Ti₂Cu₃ (Cmcm), [001]–[100] shear strain: +1.5% | GGA-PBEsol | electronic DOS in a window of about ±0.2 eV centered on the Fermi energy 0.730 states/eV per atom | degree of spin polarisation around E_F -8.92 % | largest local spin magnetic moment μ_spin 0.291 Bohr magnetons | strain energy 0.687 meV atom⁻¹ | shear stress 1.083 GPa
Y2GaInN4 (Cmmm), on the lattice of Y2ScInN4 | optB88-vdW | electronic DOS in a window of about ±0.2 eV centered on the Fermi energy 0.029 states/eV per atom
HCl (Fm3̄m), under 1.5 GPa | LDA | electronic DOS in a window of about ±0.2 eV centered on the Fermi energy 0.297 states/eV per atom | average Fermi velocity 3.487 10⁵ m/s | ΔH relative to Pnma 958.9 meV atom⁻¹
Y₂Co₂CIn₂ (C2/m), under 2.5 GPa | r²SCAN | electronic DOS in a window of about ±0.2 eV centered on the Fermi energy 0.567 states/eV per atom
ZrIr₆Al (P4/mmm), -2% uniaxial strain parallel to [001] | WC | electronic DOS in a window of about ±0.2 eV centered on the Fermi energy 0.812 states/eV per atom
Mn₃PtPd₂ (P4/mmm) | GGA-PBEsol (remark: not the ground state) | electronic DOS in a window of about ±0.2 eV centered on the Fermi energy 0.465 states/eV per atom | degree of spin polarisation around E_F -37.20 % | largest local spin magnetic moment μ_spin 3.874 Bohr magnetons | E_MAE (easy axis > 0) 0.178 meV atom⁻¹ | magnetocrystalline anisotropy energy density (positive for an easy axis) 1.980 MJ/m³ | atomic orbital magnetic moment (most magnetic element) 0.016 Bohr magnetons
CuSnBi (R-3m), at 6 GPa | GGA-PBEsol (remark: doubtful) | electronic DOS in a window of about ±0.2 eV centered on the Fermi energy 0.362 states/eV per atom
Co4N (Pm-3m), +2.25% biaxial strain in the (001) plane | r²SCAN | electronic DOS in a window of about ±0.2 eV centered on the Fermi energy 0.951 states/eV per atom | degree of spin polarisation around E_F -79.39 % | largest local spin magnetic moment μ_spin 2.101 Bohr magnetons | strain energy 13.53 meV atom⁻¹ | average in-plane stress (σ_xx + σ_yy)/2 (tensile > 0) 9.219 GPa [expt.: Co4N (Pm-3m): ordered moment = 1.75 μB (film, for Co, 17 K, polarised neutron reflectivity at 0.5 T)]
V₂CoAl (Immm) | r²SCAN | electronic DOS in a window of about ±0.2 eV centered on the Fermi energy 0.576 states/eV per atom | average Fermi velocity 3.001 10⁵ m/s
Pd₆AuCu (P4/mmm), +2.4% uniaxial strain parallel to [001] | HSE | electronic DOS in a window of about ±0.2 eV centered on the Fermi energy 0.768 states/eV per atom
U₂AsN₂ (P3̄m1) | GGA-PBEsol | electronic DOS in a window of about ±0.2 eV centered on the Fermi energy 1.696 states/eV per atom | degree of spin polarisation around E_F 62.34 % | isotropic shear modulus μ (Hill approximation) 88.12 GPa | Hill-averaged Young's modulus 220.5 GPa | elastic constant C11 265.6 GPa | elastic constant C12 119.1 GPa
ordered Ta₀.₅Nb₀.₅Pd₂ (Cmmm), biaxially strained by -2% in the (001) plane | r²SCAN | electronic DOS in a window of about ±0.2 eV centered on the Fermi energy 0.497 states/eV per atom | average in-plane stress (σ_xx + σ_yy)/2 (tensile > 0) -10.04 GPa
SrAlO₃ (Pm3̄m) | BEEF-vdW | electronic DOS in a window of about ±0.2 eV centered on the Fermi energy 0.778 states/eV per atom
CrCu₃ (Pmmn) | r²SCAN | electronic DOS in a window of about ±0.2 eV centered on the Fermi energy 0.434 states/eV per atom | largest local spin magnetic moment μ_spin 3.610 Bohr magnetons
L12 TiRh₃, biaxially strained by +3.6% in the (110) plane | MVS (remark: doubtful: the k-mesh, or the interpolation on it, may be too coarse) | electronic DOS in a window of about ±0.2 eV centered on the Fermi energy 1.046 states/eV per atom
Zr₃O (P6₃22) | revTPSS | electronic DOS in a window of about ±0.2 eV centered on the Fermi energy 0.703 states/eV per atom
Ta4VCo5 (P4/mmm) | BEEF-vdW | electronic DOS in a window of about ±0.2 eV centered on the Fermi energy 1.105 states/eV per atom
MgLa₂CrO₆ (R3̄) | r2SCAN+SOC | electronic DOS in a window of about ±0.2 eV centered on the Fermi energy 0.509 states/eV per atom | largest local spin magnetic moment μ_spin 2.038 Bohr magnetons | maximum on-site orbital magnetic moment (absolute value) 0.053 Bohr magnetons
Ir₃Au (R3̄m) | OFR2 | electronic DOS in a window of about ±0.2 eV centered on the Fermi energy 0.919 states/eV per atom | average Fermi velocity 5.255 10⁵ m/s | ΔE relative to I4/mmm -159.6 meV atom⁻¹
TiPtGe (P4/nmm), +2.25% biaxial strain in the (001) plane | SCAN | electronic DOS in a window of about ±0.2 eV centered on the Fermi energy 0.397 states/eV per atom
Ga (Pm3̄n) | r²SCAN (remark: doubtful: differences from other cells or methods may come from unequal k-meshes, smearings or other settings) | electronic DOS in a window of about ±0.2 eV centered on the Fermi energy 0.364 states/eV per atom
WGe₂ (I4/mmm) | BEEF-vdW | electronic DOS in a window of about ±0.2 eV centered on the Fermi energy 0.303 states/eV per atom | average Fermi velocity 4.489 10⁵ m/s | ΔE relative to P6222 -85.18 meV atom⁻¹
MoAu₄Ni₃ (I4/mmm), under 6 GPa | r²SCAN | electronic DOS in a window of about ±0.2 eV centered on the Fermi energy 0.893 states/eV per atom | degree of spin polarisation around E_F -20.33 % | largest local spin magnetic moment μ_spin 1.607 Bohr magnetons
PtCoO₂ delafossite, -1% uniaxial strain parallel to [11̄00] | GGA-PBEsol | electronic DOS in a window of about ±0.2 eV centered on the Fermi energy 0.182 states/eV per atom | average Fermi velocity 6.122 10⁵ m/s | strain energy 0.886 meV atom⁻¹ | tension-positive uniaxial stress -2.867 GPa